First-principles data

TaS2, isolated sheet
functional: DFT-PBEsol
remark: without LO-TO splitting
highest Γ-point phonon frequency: 394 1/cm

Sc2CS (P3m1)
functional: DFT-r2SCAN
theoretical VBM–CBM gap: 1.53 eV

Zr2TiNbN4 (Pmmm, no. 47)
functional: MACE-MPA-0 (machine-learned potential)
formation energy from the elements: -1.53 eV/atom

LiCoAl2 (Fm-3m, no. 225)
functional: MACE-MPA-0 (machine-learned potential)
lowest zone-center optical phonon frequency (negative if imaginary): 172.7 1/cm

SrMg2N2 (P4mm), -1.5% uniaxial strain along [100]
functional: AM05
cell volume per atom: 16.3 Å³ per atom

GeSi4 (R3m, no. 160), +3% [11-20] uniaxial strain, lateral dimensions fixed
functional: DFT-PBE
electron band mass: 0.29 m_0

Zr3CN (R3c, no. 161), (0001)-plane biaxial strain: +2.4%
functional: DFT-PBE
cell volume per atom: 15.5 Å³ per atom

YHf2Ta (Pmm2, no. 25), (001)-plane biaxial strain: -1.6%
functional: DFT-PBE
density of states N(E) averaged over approximately EF ± 0.2 eV: 1.025 states/eV per atom
E_strain: 6.895 meV atom⁻¹
half-trace of the in-plane stress tensor (compression negative): -2.925 GPa

SnGeSi2O8 (P2/m, no. 10), (001)-plane biaxial strain: +0.75%
functional: DFT (LDA)
theoretical VBM–CBM gap: 2.12 eV

MgCo6Ge3Si3 (P-6m2), at 3 GPa
functional: MACE-MPA-0 (machine-learned potential)
cell volume per atom: 12.4 Å³ per atom

Si5C (I-4m2, no. 119), +1% axial strain in the [001] direction
functional: optB88-vdW
density of states N(E) averaged over approximately EF ± 0.2 eV: 0.026 states/eV per atom
E_strain: 0.899 meV atom⁻¹
applied uniaxial stress (σ > 0 for tension): 1.717 GPa

Ca3Pb (Pm-3m, no. 221), -0.8% axial strain in the [001] direction
functional: DFT-PBE
cell volume per atom: 32.6 Å³ per atom

La2GeBr2 (R-3m, no. 166)
functional: MACE-MPA-0+D3(BJ) (machine-learned potential)
elastic stiffness coefficient c44: 4.11 GPa
Poisson's ratio (Hill): 0.303

V4InC3 (P63/mmc, no. 194)
functional: DFT-PBE
lattice constant a: 2.961 Å
unit cell dimension c: 23.42 Å
calculated density: 6.623 g/cc
mean distance to the closest neighbouring atom: 2.152 Å
shortest V–neighbor distance in the first coordination shell: 1.997 Å
distance from V to its farthest first-shell neighbor: 2.104 Å

In2AsP (P21/m, no. 11)
functional: PET-MAD-S 1.6 (machine-learned potential)
cell volume per atom: 27.3 Å³ per atom

MgZn4O5 (Imm2, no. 44), +2.4% axial strain in the [010] direction
functional: HSE06@PBE
theoretical VBM–CBM gap: 2.86 eV
expt.: Mg0.2Zn0.8O (wurtzite, P63mc): band gap 3.58 eV (film, 300 K, UV-Vis transmittance and reflectance)

MnHg3 (P4/mmm)
functional: RPBE
theoretical VBM–CBM gap: 0.00 eV

GaAlNSb (Pmm2, no. 25)
functional: DFT-PBE
cell volume per atom: 18.9 Å³ per atom

Cs3BrI2 (P4/mmm), +0.5% biaxial strain in the (001) plane
functional: DFT-HSE06
theoretical direct band gap: 5.069 eV

WTiC (R3m), on the lattice of ZrTiC
functional: SCAN
density of states N(E) averaged over approximately EF ± 0.2 eV: 0.607 states/eV per atom
Fermi velocity averaged over the Fermi surface: 2.514 10⁵ m/s

IrMoO4 (Cmmm, no. 65), under an applied pressure of 20 GPa
functional: DFT-PBE
remark: not the ground state
lattice constant a: 6.304 Å
b: 6.363 Å
unit cell dimension c: 3.123 Å
calculated density: 9.336 g/cc
mean distance to the closest neighbouring atom: 1.939 Å
shortest O–neighbor distance in the first coordination shell: 1.920 Å

epsilon-TiH2 (I4/mmm)
functional: DFT-r2SCAN
remark: without LO-TO splitting
highest Γ-point phonon frequency: 1407 1/cm

CaZn2Te3 (P3m1, no. 156), under an applied pressure of 2 GPa
functional: DFT-PBE
cell volume per atom: 32.0 Å³ per atom

Hf2Co2Sn (P4/mbm, no. 127)
functional: DFT-PBE
cell volume per atom: 16.7 Å³ per atom